Calculated properties

FeF2 in C2/m, monoclinic; HSE06; theoretical bandgap energy 3.51 eV
Tl3Cd2I7 in Pbam, orthorhombic; HSE06; theoretical bandgap energy 2.36 eV
Cs2ZrAg2Po4 in C222, orthorhombic; r2SCAN+rVV10; theoretical bandgap energy 1.35 eV
Sr2MgMoO6 in Fm-3m, cubic; r2SCAN; theoretical bandgap energy 2.42 eV [experiment: Sr2MgMoO6 (I4/m): band gap 2.7 eV (powder, diffuse reflectance)]
K3CmV2O8 in P21/m, monoclinic; r2SCAN; theoretical bandgap energy 3.47 eV
C4H8Li2N8O10 in P-1, triclinic; HSE06; theoretical bandgap energy 3.71 eV
RaLa2ZnS5 in I4/mcm, tetragonal; HSE06; theoretical bandgap energy 2.36 eV
NiGaAlO4 in Imma; GW (G₀W₀@r2SCAN); theoretical bandgap energy 3.80 eV
CsIn(HPO4)2 in P21/c, monoclinic; HSE06; theoretical bandgap energy 6.16 eV
SrSb2F10 in Cc, monoclinic; HSE06; theoretical bandgap energy 4.87 eV
Na2GaPuBr6 in R3, rhombohedral; HSE06; theoretical bandgap energy 2.84 eV
C4H8AsOPS2 in P-1, triclinic; HSE06; theoretical bandgap energy 4.17 eV
Au2NpBr6 in C2/c, monoclinic; r2SCAN+rVV10; theoretical bandgap energy 0.25 eV
CaPdO3 in P21/m; HSE06; theoretical bandgap energy 1.77 eV
Ba2Au2HgH6 in C2/m; r2SCAN; theoretical bandgap energy 0.88 eV
Al2CO in R-3m, rhombohedral; HSE06; theoretical bandgap energy 1.76 eV
KOCN in R3m; HSE06; theoretical bandgap energy 5.80 eV
KTl2MnBr6 in P-1; r2SCAN+U+rVV10; theoretical bandgap energy 0.31 eV
ScTiIr2 in P4/mmm, tetragonal; r2SCAN; theoretical bandgap energy 0.00 eV
InAlS3 in Cmc21; HSE06; theoretical bandgap energy 3.01 eV
Cr5N6 in P63/mcm; HSE06; theoretical bandgap energy 0.23 eV
Ac2TeSe2 in P-3m1, trigonal; HSE06; theoretical bandgap energy 2.61 eV
Ca2I3Cl in C2/m, monoclinic; HSE06; theoretical bandgap energy 4.78 eV
LaPS in Pnma, orthorhombic; HSE06; theoretical bandgap energy 0.00 eV